Calculated properties

[rigid-ion Morse (force field)] BST50 in Fm-3m, -4.5% biaxial strain in the (001) plane: cell volume per atom = 12.0 Å3/atom
[PBEsol] NaBaF₃ in Pm-3m: lowest zone-centre optic mode frequency (negative when imaginary) = -69.73 1/cm, average ε∞ = 2.509, n∞ (orientational average) = 1.584, linear birefringence (e-ray index minus o-ray index) = 0.000
[rigid-ion Morse (force field)] alpha-cristobalite silica in P4₁2₁2: elastic stiffness c44 = 69.63 GPa [experimental value: C44 = 67.2 GPa (single crystal, Brillouin scattering)]
[HSE06@PBE] In₅AlP₆ in P-4m2, +1.2% uniaxial strain along [001]: theoretical smallest valence-to-conduction band gap at the same k-point = 1.375 eV
[PBEsol] Mg₂CdZnO₄ in P3m1, -1% biaxial strain in the (11-20) plane (remark: without LO-TO splitting): ω_max(Γ) = 619 1/cm
[PBEsol] Pb₈S₃Se₅ in Pm, +1.6% biaxial strain in the (001) plane, other dimensions held: hole effective mass mh* harmonically averaged over directions = 0.137 m_0
[PBE] Zr₃Co₈Al in R3m: theoretical k-mesh bandgap (can be wider than the actual bandgap, values under 0.1 eV given as 0) = 0.00 eV
[PBE] Au₃In₂ in P-3m1, +1% biaxial strain in the (0001) plane: εzz (z normal to the (0001) plane) = -0.684 %
[r2SCAN] GeSi₁₁ in Cm, -2.4% biaxial strain in the (001) plane, other dimensions held: avg. NN distance rNN = 2.316 Å, d_min(Si–first shell) = 2.309 Å, maximum first-shell bond length around silicon = 2.361 Å
[r2SCAN] NbPO5 in C2/c: cell volume per atom = 12.7 Å3/atom [experimental value: NbPO5 (P4/n): volume = 11.97 Å³/atom (298 K, diffraction)]
[PBE] YFe₃Sn₂ in P-62m: cell volume per atom = 18.2 Å3/atom
[r²SCAN+rVV10] Mn₂FeNbO₆ in R3 (remark: not the ground state): D(E) averaged from about 0.2 eV below to about 0.2 eV above EF = 0.341 states/eV per atom, spin polarization ratio near the Fermi energy = -36.54 %, maximum local spin moment = 4.234 μB